Compound, Space group, Method, Formation energy per atom [eV/atom], measured
SrFe3(P2O7)2, P21/c, r2SCAN+U, -2.5, -
triclinic PbCuAsO4, P-1, r²SCAN, -1.2, -
rhombohedral ordered Hf0.75Zr0.25S2, R-3m, r2SCAN+rVV10, -1.8, -
cubic RhTe2, Pa-3, r²SCAN, -0.4, -
trigonal Ba3Y2WO9, P-3m1, r²SCAN, -3.3, -
AlF3, P4/mbm, r²SCAN, -3.9, "AlF3 (hexagonal, R-3c): formation enthalpy -1510.4 kJ/mol (298 K)"
orthorhombic Zn2TiO4, Imma, r²SCAN, -2.3, "Zn2TiO4 (alloy, Fd-3m): formation enthalpy -1652 kJ/mol (298.15 K, critical compilation of thermochemical measurements)"
rhombohedral CsPbF3, -, r²SCAN, -2.7, -